Computed values

At the DFT-LDA level, Fe3CoPd3 (I4mm) shows a magnetic moment per atom of 1.54 μ_B/atom.

According to GGA-PBEsol, CSi2O6 (C2) has an incompressibility of 80 GPa.

According to GGA-PBEsol, Mn2CuSSe2 (P3m1) has a calculated band gap of 0.00 eV.

According to GGA-PBEsol, Mg4GeBr4 (P-43m) has a conduction-band effective mass of 0.10 mₑ.

According to GGA-PBEsol, wurtzite zinc(II) selenide (P63mc) (+1.5% biaxial (0001) strain at constant perpendicular cell length) has a minimum optical phonon frequency ω_min at the Γ point (imaginary modes negative) of 51.24 1/cm.

According to GGA-PBEsol, NbRuCo (Imma) (+2% biaxial (100) strain at constant perpendicular cell length) has a mean NN distance of 2.571 Å, a smallest first-neighbour distance of cobalt of 2.395 Å and a largest Co–ligand distance in the first coordination shell of 2.478 Å.

According to PET-OMAD-S (machine-learned potential), HfTaSi (Ima2) has a volume per atom of 16.9 Å3/atom.

According to PET-OMAD-S (machine-learned potential), ordered Sc0.5In0.5N (P-3m1) has a volume per atom of 11.8 Å3/atom.

At the GGA-PBE level, PtIn2 (Fm-3m) shows an incompressibility of 91 GPa.

According to PET-OMat-S (machine-learned potential), Pb2Ag2CTe (P-6m2) has a formation energy of 0.73 eV atom⁻¹.

According to HSEsol, SnSi2O6 (C222) has a calculated smallest valence-to-conduction band gap at the same k-point of 5.078 eV.

At the GGA-PBEsol level, 6H-zinc(II) sulfide (P63mc starting geometry (form 2)) shows a volume per atom of 19.2 Å3/atom. In the lab, ZnS (10-layer polytype, P63mc) shows a volume of 19.76 Å³/atom (diffraction).

At the GGA-PBE level, Pt2Ni2GeSi3 (Pm) shows a cell length a of 5.451 Å, a unit-cell parameter b of 3.502 Å, a c-axis lattice parameter of 5.942 Å, a mass density of 9.725 g/cc, a mean NN distance of 2.350 Å and an angle β between the conventional lattice vectors a and c of 90.37 deg.

According to GGA-PBE, LaZn (Pm-3m) (on the lattice of YZn) has a mean NN distance of 3.100 Å and a ⟨dNN⟩ (La site, 8-fold coordination) of 3.100 Å.

At the PET-MAD-S 1.6 (machine-learned potential) level, Mg2AsTe2 (P63/mmc) (under 6 GPa pressure) (remark: doubtful: it relaxed to a cell whose proportions differ from the given one's by over 8%) shows a volume per atom of 22.7 Å3/atom.

At the PBE0 level, tetragonal WO3 (P4/ncc) shows a calculated smallest valence-to-conduction band gap at the same k-point of 2.999 eV. Measurements on WO3 (P21/c) find a smallest direct gap of 3.5 eV (direct optical gap, photoelectrochemical).

At the SevenNet-0 (machine-learned potential) level, Rb2PNO6 (Pm) shows a formation energy of -1.56 eV atom⁻¹.

At the GGA-PBEsol level, wurtzite indium(III) nitride (under biaxial strain of -1.5% in the (10-10) plane) shows a strain energy of 4.720 meV per atom and an average in-plane stress (tensile positive) of -3.276 GPa.

At the SevenNet-0 (machine-learned potential) level, ordered BiIn0.5Ga0.5O3 (P-6m2) shows an incompressibility of 139 GPa.

According to PBE+U, LuVB2O6 (R-3) has a max. atomic spin moment ms of 1.910 μB.

At the PBE+U level, Ba5Fe2SbO10 (I4/mmm) shows a cell length a of 5.564 Å and a c-axis lattice parameter of 19.52 Å.

At the MACE-MPA-0 (machine-learned potential) level, Li2TaNbO6 (R3) (R3 order with 77% unlike pairs) shows a volume per atom of 11.2 Å3/atom.

According to PET-OMat-S (machine-learned potential), 3C-gallium(III) phosphide has a formation energy of -0.42 eV atom⁻¹. In the lab, it shows a formation enthalpy of -100.4 kJ/mol (zincblende, 298.15 K).

According to PBE+U, VSO3F (P21/c) has a formation energy of -2.22 eV atom⁻¹.

At the Tersoff (force field) level, ordered Si0.125Ge0.875 (P-43m) shows a volume per atom of 22.3 Å3/atom.

According to PET-OMAD-S (machine-learned potential), ordered Hf0.5Ti0.5S2 (Cmmm) (+4.5% biaxial (001) strain at constant perpendicular cell length) has a strain energy of 44.88 meV per atom and an average in-plane stress (tensile positive) of 6.814 GPa.

According to PBE+D3(BJ), palladium disulfide (Pbca) (under biaxial strain of -0.8% in the (010) plane) has a strain energy of 1.239 meV per atom and an average in-plane stress (tensile positive) of -1.221 GPa.

At the GGA-PBE level, rhombohedral aluminium carbide (under biaxial strain of +4.5% in the (0001) plane) shows a minimum optical phonon frequency ω_min at the Γ point (imaginary modes negative) of 169.6 1/cm.

According to DFT-LDA, wurtzite indium(III) antimonide (+1.5% uniaxial strain parallel to [1-100]) (remark: doubtful: differences from other cells or methods may come from unequal k-meshes, smearings or other settings; without LO-TO splitting) has an ω_max(Γ) of 185 1/cm. In experiments on unstrained InSb (zinc blende, F-43m), the highest zone-centre phonon is 180 cm⁻¹ (Raman spectroscopy).

According to HSE06 hybrid DFT, LaCuO2 (R-3m) (constrained to the YCuO2 lattice) has a calculated smallest valence-to-conduction band gap at the same k-point of 4.122 eV.

At the LDA (VWN) level, PbSnSSe (Amm2) shows a calculated band gap of 0.52 eV.

At the GFN1-xTB (tight binding) level, W6Mo (R-3) (under biaxial strain of +3% in the (0001) plane) shows a volume per atom of 18.0 Å3/atom.